Simulation summary

1. Hf1 Se2 Sn1 Te2 (C2, #5), +1.5% uniaxial strain along [100]: r²SCAN a-axis lattice constant 9.004 Å, cell parameter along the b axis 11.05 Å, lattice constant c 6.260 Å, crystal density 5.294 g/cm^3, mean nearest-neighbor separation 2.600 Å, shortest Hf–X distance (X in the first shell) 2.509 Å
2. Pt2 Se3 Te1 (P3m1, #156): PBE+D3(BJ) a-axis lattice constant 3.849 Å, lattice constant c 9.706 Å, crystal density 10.06 g/cm^3, mean nearest-neighbor separation 2.568 Å
3. Al1 K1 Mo2 O8 (P3̄m1, #164), -1.2% biaxial strain in the (0001) plane: PBE a-axis lattice constant 5.541 Å, lattice constant c 7.412 Å, crystal density 3.252 g/cm^3, mean nearest-neighbor separation 1.876 Å, shortest K–X distance (X in the first shell) 2.977 Å, largest K–ligand distance in the first coordination shell 3.770 Å [observed: unstrained Al1 K1 Mo2 O8 (P-3m1): a = 5.545, c = 7.07 Å, density 3.4 g/cm³ (X-ray density)]
4. In4 S2 Se1 Te1 (R3m, #160), +2.25% shear strain between [1-100] and [0001]: PBE+D3(BJ) (remark: doubtful: the gap is so narrow that the bands may be inverted) orientationally averaged effective hole mass (harmonic average) 0.550 m₀
5. Mg2 Mn2 Se1 Te3 (P3m1, #156): WC (remark: not the ground state) formation energy -0.5 eV per atom
6. akimotoite (MgSiO3) (R-3): LDA calculated energy gap 6.4 eV [observed: MgSiO3 (enstatite, Pbca): band gap 8.8 eV (300 K, normal-incidence specular reflectance)]
7. As2 Cd1 O6 (P3̄1m, #162): PET-OMat-S (machine-learned potential) (remark: without LO-TO splitting) ω_max(Γ) 704 cm-1
8. Fe2 K1 Sb2 (I4/mmm, #139), on the lattice of KFe2As2: PBEsol (remark: doubtful) electronic DOS in a window of about ±0.2 eV centered on the Fermi energy 0.677 states/eV per atom
9. Pb2HfZrO6 (Fm-3m): PBE electron effective mass 0.28 m₀
10. Al1 C1 Cr1 Nb1 (P6̄m2, #187): PBEsol electronic DOS in a window of about ±0.2 eV centered on the Fermi energy 0.654 states/eV per atom
11. Bi4 Ge1 Te7 (P3̄m1, #164), at 2 GPa: rev-vdW-DF2 orientationally averaged effective hole mass (harmonic average) 0.051 m₀
12. In4SeS (P3m1): rev-vdW-DF2 volume per atom 26 Å3/atom
13. Eu1 Ir1 P2 Ru1 (P3₂21, #154): PBE+U magnetic moment per atom 1.4 μ_B/atom
14. Al1 Ga1 Sb2 (P3m1, #156): HSE06@PBE calculated energy gap 0.8 eV
15. Al1 B2 P3 (Cmcm, #63): LDA (remark: doubtful: it includes the strain energy of another functional's geometry) formation energy 0.1 eV per atom
16. Ag1 Li3 Ni3 O8 (R3̄m, #166), +3% biaxial strain in the (0001) plane, other dimensions held: SevenNet-l3i5 (machine-learned potential) energy difference ΔE with respect to the unstrained lattice 12.13 meV per atom, mean in-plane stress σ_∥ (positive = tensile) 6.236 GPa
17. Mg2SSe (P-4m2), +3.6% biaxial strain in the (001) plane: PET-OMat-S (machine-learned potential) energy difference ΔE with respect to the unstrained lattice 8.700 meV per atom, mean in-plane stress σ_∥ (positive = tensile) 1.513 GPa
18. O8 Si3 Zr1 (R3m, #160), at 0.5 GPa: PBE volume per atom 20 Å3/atom
19. H6 K1 Lu1 Mg1 (P3m1, #156): optB86b-vdW orientationally averaged effective hole mass (harmonic average) 0.382 m₀
20. KBiSn2O6 (Amm2), +1% uniaxial strain along [010]: PBE orientationally averaged effective hole mass (harmonic average) 1.652 m₀, energy difference ΔE with respect to the unstrained lattice 0.691 meV per atom, uniaxial stress σ (positive in tension) 1.724 GPa
21. La4 Mn3 Ni1 Si4 (Pmm2, #25): PW91 calculated energy gap 0.0 eV
22. Co3 Ge2 Pt1 Si2 (Pm, #6), -2% uniaxial strain along [001]: PET-OMat-S (machine-learned potential) volume per atom 13 Å3/atom
23. S1 Se3 Sn2 (P3̄m1, #164): LDA (remark: doubtful: the k-points may have missed a band edge, or a crossing of bands) calculated energy gap 0.6 eV
24. Ge3 Pt5 Si2 Ti5 (R3m, #160): SevenNet-0 (machine-learned potential) K_0 148 GPa